formula; space group; functional; formation energy from the elements [eV atom⁻¹]; measured
scandium oxide; No. 114; MACE-MPA-0 (machine-learned potential); -3.53; Sc2O3 (cubic, Ia-3): formation enthalpy = -1909 kJ/mol, or -3.957 eV/atom
beta-quartz germanium dioxide; No. 180; MACE-MPA-0+D3(BJ) (machine-learned potential); -1.75; GeO2 (phase not stated): formation enthalpy = -580 kJ/mol (298 K)
NiPt; No. 3; MACE-MPA-0 (machine-learned potential); -0.06; NiPt (P4/mmm): formation enthalpy = -19 kJ/mol (298 K, calorimetry)
Al2B4N3Sb3; No. 156; rev-vdW-DF2; 0.42; -